First-principles data

When As substituting for Te (site 2 of 2) in Cu2CdSnSTe3 (space group Cm) (1 in 12) is calculated with HSE06 (remark: doubtful: a missing or small moment may come from starting with too little spin, or none), the theoretical widest gap in the density of states around E$_F$ is 0.560 eV and the theoretical highest occupied to lowest unoccupied eigenvalue gap is 0.000 eV. When a tin-for-aluminum substitution (Sn$_\text{Al}$) (site 4 of 6) in Al$_3$As$_2$Sb (space group Pm) (substituted fraction x = 1/12) is calculated with HSE06, the theoretical widest gap in the density of states around E$_F$ is 0.630 eV and the theoretical highest occupied to lowest unoccupied eigenvalue gap is 0.000 eV. We ran N12 on an antimony-for-nickel substitution (Sb$_\text{Ni}$) in nickel dicyanamide (NiC$_4$N$_6$) (space group P4$_2$/mnm) (substituted fraction x = 1/4) and found that its theoretical widest gap in the density of states around E$_F$ is 0.861 eV and its theoretical highest occupied to lowest unoccupied eigenvalue gap is 0.000 eV. We ran sX-LDA on a neutral aluminum-on-gallium antisite defect (Al$_\text{Ga}$) (site 2 of 3) in indium gallium aluminum antimonide InGa$_3$Al$_2$Sb$_6$ (space group C2) (calculated in a cell of 36 atoms) and found that its theoretical widest gap in the density of states around E$_F$ is 0.702 eV and its theoretical highest occupied to lowest unoccupied eigenvalue gap is 0.702 eV. When a bismuth-for-arsenic substitution (Bi$_\text{As}$) (site 2 of 3) in Ga$_4$Al$_2$PAs$_5$ (space group R3) (substituted fraction x = 1/20) is calculated with HSE06, the theoretical widest gap in the density of states around E$_F$ is 1.579 eV and the theoretical highest occupied to lowest unoccupied eigenvalue gap is 1.579 eV. We ran r2SCAN on an aluminum-for-silicon substitution (Al$_\text{Si}$) (site 1 of 2) in keatite (silica) (substituted fraction x = 1/12) and found that its theoretical widest gap in the density of states around E$_F$ is 6.033 eV and its theoretical highest occupied to lowest unoccupied eigenvalue gap is 0.050 eV. Experiment gives undoped SiO2 (α-quartz, P3121) a band gap of 8.9 eV. We ran rev-vdW-DF2 on a gold-for-germanium substitution (Au$_\text{Ge}$) in chalcopyrite cadmium germanium phosphide (space group I$\bar{4}$2d) (substituted fraction x = 1/10) and found that its theoretical widest gap in the density of states around E$_F$ is 0.447 eV and its theoretical highest occupied to lowest unoccupied eigenvalue gap is 0.000 eV. When undoped CdGeP2 (chalcopyrite, I-42d) is measured, the band gap is 1.72 eV. When the sodium gold lead telluride NaAuPbTe$_2$ (space group P$\bar{1}$) is calculated with HSE06, the theoretical widest gap in the density of states around E$_F$ is 1.543 eV and the theoretical highest occupied to lowest unoccupied eigenvalue gap is 1.543 eV. We ran HSE06+D3(BJ) on Ga substituting for Se in AgSe2NbO7 (space group Cmcm) (1 in 8) and found that its theoretical widest gap in the density of states around E$_F$ is 1.558 eV, its theoretical highest occupied to lowest unoccupied eigenvalue gap is 1.082 eV, its net spin magnetization integrated over the cell is 1 μ_B and its maximum local spin moment is 0.410 μ_B. When undoped AgSe2NbO7 (Cmcm) is measured, the band gap is 3.12 eV (powder, 295 K, diffuse reflectance). We ran HSE06 on Ge substituting for Ga (site 6 of 6) in Ga6AlP2As5 (space group Cm) (1 in 12) and found that its theoretical widest gap in the density of states around E$_F$ is 1.320 eV and its theoretical highest occupied to lowest unoccupied eigenvalue gap is 0.000 eV. We ran CAM-B3LYP on S substituting for O in CsRbSn2O3 (space group R-3m) (1 in 12) and found that its theoretical widest gap in the density of states around E$_F$ is 4.816 eV and its theoretical highest occupied to lowest unoccupied eigenvalue gap is 4.816 eV. We ran TASK on a cadmium-for-mercury substitution (Cd$_\text{Hg}$) in mercury zinc sulfide HgZn$_2$S$_3$ (space group Pmm2) (with 25% cadmium) and found that its theoretical widest gap in the density of states around E$_F$ is 2.300 eV and its theoretical highest occupied to lowest unoccupied eigenvalue gap is 2.300 eV. When the potassium indium sulfide KIn$_5$S$_8$ (space group C2/m) is calculated with r2SCAN, the theoretical widest gap in the density of states around E$_F$ is 1.920 eV and the theoretical highest occupied to lowest unoccupied eigenvalue gap is 1.920 eV. We ran TM on a tin-for-gallium substitution (Sn$_\text{Ga}$) (site 1 of 2) in ordered Ga$_{0.5}$Al$_{0.5}$Sb (space group P$\bar{4}$m2) (substituted fraction x = 1/6) and found that its theoretical widest gap in the density of states around E$_F$ is 0.473 eV and its theoretical highest occupied to lowest unoccupied eigenvalue gap is 0.000 eV. When an indium-for-cadmium substitution (In$_\text{Cd}$) (site 1 of 2) in ordered Mg$_{0.25}$Cd$_{0.75}$Te (space group I$\bar{4}$2m) (substituted fraction x = 1/12) is calculated with PBE0, the theoretical widest gap in the density of states around E$_F$ is 1.119 eV and the maximum local spin moment is 0.218 μ_B. We ran HSE06 on a cadmium-for-lithium substitution (Cd$_\text{Li}$) in lithium strontium tin selenide Li$_2$SrSnSe$_4$ (space group I$\bar{4}$2m) (substituted fraction x = 1/8) and found that its theoretical widest gap in the density of states around E$_F$ is 2.385 eV and its theoretical highest occupied to lowest unoccupied eigenvalue gap is 0.000 eV. When a zirconium-for-vanadium substitution (Zr$_\text{V}$) in magnesium vanadium oxide MgVO$_2$ (space group I4$_1$/amd) (substituted fraction x = 1/8) is calculated with HSE06, the theoretical widest gap in the density of states around E$_F$ is 1.089 eV, the theoretical highest occupied to lowest unoccupied eigenvalue gap is 1.089 eV, the net spin magnetization integrated over the cell is 1 μ_B and the maximum local spin moment is 2.381 μ_B. We ran HISS on Rb$_2$TeBr$_4$I$_2$ (space group I4/m) and found that its theoretical widest gap in the density of states around E$_F$ is 2.498 eV and its theoretical highest occupied to lowest unoccupied eigenvalue gap is 2.498 eV. When a neutral O interstitial in Ga3NP2 (space group R3) (24-atom cell) is calculated with HLE17, the theoretical widest gap in the density of states around E$_F$ is 0.288 eV and the theoretical highest occupied to lowest unoccupied eigenvalue gap is 0.288 eV. We ran TASK on 6H-zinc sulfide (space group P6$_3$mc) and found that its theoretical widest gap in the density of states around E$_F$ is 3.801 eV and its theoretical highest occupied to lowest unoccupied eigenvalue gap is 3.801 eV. As measured, it has a band gap of 3.84 eV (6H). We ran DSH on W substituting for Ru (site 1 of 3) in Ru2Ge3 (space group P-4c2) (1 in 16) (remark: doubtful: the moment doesn't fit the electron count, so bands are partly filled on this k-mesh) and found that its theoretical widest gap in the density of states around E$_F$ is 0.393 eV, its theoretical highest occupied to lowest unoccupied eigenvalue gap is 0.000 eV, its net spin magnetization integrated over the cell is 1.75 μ_B and its maximum local spin moment is 0.736 μ_B. When undoped Ru2Ge3 (tetragonal (high-temperature), P-4c2) is measured, the band gap is 0.34 eV (high-temperature phase, from resistivity, resistivity vs temperature). When a phosphorus-for-oxygen substitution (P$_\text{O}$) (site 1 of 4) in Zr$_2$TiGeO$_8$ (space group Cmm2) (substituted fraction x = 1/16) is calculated with HSE06, the theoretical widest gap in the density of states around E$_F$ is 1.930 eV, the theoretical highest occupied to lowest unoccupied eigenvalue gap is 1.930 eV, the net spin magnetization integrated over the cell is 1 μ_B and the maximum local spin moment is 0.401 μ_B. When a nitrogen-for-phosphorus substitution (N$_\text{P}$) in IrPTe (space group Pbca) (substituted fraction x = 1/8) is calculated with r2SCAN0, the theoretical widest gap in the density of states around E$_F$ is 2.168 eV and the theoretical highest occupied to lowest unoccupied eigenvalue gap is 2.168 eV. When a lead-for-gallium substitution (Pb$_\text{Ga}$) in indium gallium aluminum phosphide InGa$_2$Al$_3$P$_6$ (space group P$\bar{4}$m2) (substituted fraction x = 1/4) is calculated with LDA, the theoretical widest gap in the density of states around E$_F$ is 0.456 eV and the theoretical highest occupied to lowest unoccupied eigenvalue gap is 0.000 eV. When a neutral silicon-on-germanium antisite defect (Si$_\text{Ge}$) (site 1 of 3) in Ge$_3$Sn$_2$SiN$_8$ (space group Pm) (calculated in a cell of 28 atoms) is calculated with LAK, the theoretical widest gap in the density of states around E$_F$ is 2.239 eV and the theoretical highest occupied to lowest unoccupied eigenvalue gap is 2.239 eV. We ran DD-PBE0 on a selenium-for-bromine substitution (Se$_\text{Br}$) (6-fold site) in bromide of Millon's base (Hg$_2$NBr) (space group P6$_3$/mmc) (substituted fraction x = 1/8) and found that its theoretical widest gap in the density of states around E$_F$ is 1.574 eV, its theoretical highest occupied to lowest unoccupied eigenvalue gap is 1.574 eV, its net spin magnetization integrated over the cell is 1 μ_B and its maximum local spin moment is 0.860 μ_B. When Cd substituting for Zn (site 2 of 2) in MgZn2O3 (space group P21/m) (1 in 8) is calculated with HSE06, the theoretical widest gap in the density of states around E$_F$ is 3.275 eV and the theoretical highest occupied to lowest unoccupied eigenvalue gap is 3.275 eV. Experimentally, MgZn2O3 (alloy, P63mc) has a band gap of 3.99 eV (film, optical transmission). We ran HSE06 on the sodium lead iodide Na$_2$PbI$_4$ (space group Cmmm) and found that its theoretical widest gap in the density of states around E$_F$ is 3.600 eV and its theoretical highest occupied to lowest unoccupied eigenvalue gap is 3.600 eV. We ran r2SCANh on a molybdenum-for-tantalum substitution (Mo$_\text{Ta}$) in magnesium aluminum tantalum oxide Mg$_4$AlTaO$_8$ (space group F$\bar{4}$3m) (substituted fraction x = 1/4) (remark: doubtful: the run may have ended in a false, metastable or unconverged electronic or spin state) and found that its theoretical widest gap in the density of states around E$_F$ is 2.859 eV and its theoretical highest occupied to lowest unoccupied eigenvalue gap is 0.000 eV. We ran LDA+U on stannite Cu$_2$HgGeS$_4$ (space group I$\bar{4}$2m) and found that its theoretical widest gap in the density of states around E$_F$ is 0.295 eV and its theoretical highest occupied to lowest unoccupied eigenvalue gap is 0.295 eV. When Cu2HgGeS4 (high-temperature orthorhombic, Pmn21) is measured, the band gap is 1.6 eV. We ran vdW-DF-cx on In6Se5S (space group P3m1) and found that its theoretical widest gap in the density of states around E$_F$ is 0.420 eV and its theoretical highest occupied to lowest unoccupied eigenvalue gap is 0.420 eV. When a neutral germanium interstitial (Ge$_\text{i}$) in ordered Si$_{0.5}$Ge$_{0.4}$Sn$_{0.1}$ (space group Cm) (calculated in a cell of 30 atoms) is calculated with HSE06, the theoretical widest gap in the density of states around E$_F$ is 0.510 eV and the theoretical highest occupied to lowest unoccupied eigenvalue gap is 0.000 eV.